Calculated properties

hcp copper (0001) (8.3 Å film) was studied in DFT-PBEsol, where its calculated Eg equals 0.00 eV. Experiment gives bulk Cu (Fm-3m) a band gap of 0 eV (a metal, no gap).

zinc germanium nitride (11-20) (space group No. 160) (4.8 Å film) was studied in DFT-PBEsol, where its calculated Eg equals 0.56 eV. Experiment gives bulk ZnGeN2 (orthorhombic, Pna21) a band gap of 3.3 eV.

Within DFT-PBE, Ge5SiN8 (space group No. 166) is found to have a calculated Eg of 2.24 eV.

A sheet of Al6Te3SeS2 was studied in HSEsol, where its calculated Eg equals 1.97 eV.